Calculated properties

1L WSSe (S side down) supported on NbS2 by r2SCAN+rVV10 -> unrelaxed work of separation 0.322 J/m², spacing 3.21 Å, work function of the contact 6.30 eV, change of vacuum level on adding the sheet -1.20 eV
RbSmO2 (0001) covered by CoSi2 (111) by r2SCAN+rVV10 (remark: this method failed a lab check: work of separation) -> work of separation 0.454 J/m²
monoclinic FOSc by r2SCAN meta-GGA -> volume 11.4 Å³ per atom [measured: volume 11.46 Å³/atom (diffraction)]
Cd on Ge(111) by r2SCAN meta-GGA -> interface energy 0.530 J/m²